Calculated properties

| Crystal | Space group | System | measured | Method | Calculated smallest direct gap [eV] |
|---|---|---|---|---|---|
| macedonite (PbTiO$_{3}$) | - | (001) biaxial strain, ε = -1% | - | r²SCAN | 3.127 |
| cubic SrF$_{2}$ | Fm$\bar{3}$m | (110) biaxial strain, ε = +1.5% | - | r²SCAN | 7.603 |
| half-Heusler LuPdSb | F-43m | - | - | WC | 0.663 |
| cubic PbCl$_{2}$ | Fm$\bar{3}$m | - | PbCl2 (Pnma): band gap 4.86 eV (probably a direct gap, at an unstated temperature, from optical spectra, on microcrystals embedded in NaCl) | GW (G0W0@PBEsol) | 5.117 |
| layered LiNbO$_{2}$ | - | at 16 GPa | - | HSE06@PBE | 2.537 |
| tetragonal Al$_{2}$BAs$_{3}$ | I$\bar{4}$m2 | - | - | PBE | 0.865 |
| rock salt NaCl | Fm$\bar{3}$m | - | band gap 8.6 eV (NaCl structure) | GW (G0W0@PBE) | 8.130 |
| cubic K$_{3}$Sb | Fm$\bar{3}$m | - | band gap 1.4 eV (cubic, p-type photocathode) | HSE06 | 1.361 |
| rhombohedral RbO$_{3}$F | R3m | - | - | B3LYP | 4.475 |
| NaTlO2 | R-3m | -1% biaxial strain in the (0001) plane | - | LDA | 0.717 |
| sphalerite ZnSe | - | - | band gap 2.67 eV (cubic, 300 K) | HSE06@PBE | 2.293 |
| zinc blende ZnTe | - | (001) biaxial strain, ε = -0.8% | unstrained ZnTe (F-43m): band gap 2.26 eV (bulk) | HSE06@PBE | 2.246 |